PdP₂O₆ (#53)
functional: r²SCAN
computed band gap: 2.19 eV

NaHo₄S₅ (#71)
functional: r²SCAN
remark: 4f levels left out
computed band gap: 0.00 eV

Ca₂Pd₄In₃ (#12)
functional: r²SCAN
computed band gap: 0.00 eV

CaAu₂S₂ (#141)
functional: r2SCAN+rVV10
computed band gap: 1.54 eV

Li₂SnGeS₄ (#8)
functional: G0W0 with spin-orbit coupling
computed band gap: 3.18 eV

Mg6Cu16Si7 (Fm-3m)
functional: GGA-PBEsol
computed band gap: 0.00 eV

K2W(O2)4 (R-3c)
functional: r2SCANh
computed band gap: 3.91 eV

HfOS (#198)
functional: HSE
computed band gap: 3.99 eV

Mg₂ZnTe₃ (#36)
functional: HSE
computed band gap: 2.96 eV

KTa₃O₈ (#14)
functional: DD-r2SCANH with spin-orbit coupling
computed band gap: 5.81 eV

ZnSb₂O₆ (#136)
functional: an optimally tuned hybrid with spin-orbit coupling
computed band gap: 3.60 eV
measured: band gap = 3.35 eV (powder, UV-vis diffuse reflectance)

YBiO₄ (#13)
functional: HSE
computed band gap: 2.16 eV

inverse spinel Zn₂SnO₄ (#74)
functional: HSE
computed band gap: 2.86 eV

AgCd₂AlS₄ (#8)
functional: HSE
computed band gap: 1.84 eV

BiTaO₄ (#2)
functional: DD-r2SCANH with spin-orbit coupling
computed band gap: 4.30 eV
measured: band gap = 3.06 eV (powder, UV-vis diffuse reflectance)

D019 Fe3Sn (P63/mmc)
functional: r2SCAN+rVV10
computed band gap: 0.00 eV

Na₂VO₃ (#15)
functional: HSE
computed band gap: 2.98 eV

MnP-type MoAs (Pnma)
functional: r²SCAN
computed band gap: 0.00 eV

Cd₂Si₂BiAs₃ (#5)
functional: HSE
computed band gap: 0.65 eV

CdAlBiTe (#160)
functional: HSE
remark: without spin-orbit coupling
computed band gap: 0.56 eV

Ca₂LaGa₄ (#71)
functional: r²SCAN
computed band gap: 0.00 eV

In₂SiO₅ (#141)
functional: HSE
computed band gap: 4.04 eV

CuZn₂InS₄ (#31)
functional: r²SCAN
computed band gap: 1.21 eV

AgMg₂AlTe₄ (#121)
functional: HSE06 with spin-orbit coupling
computed band gap: 2.45 eV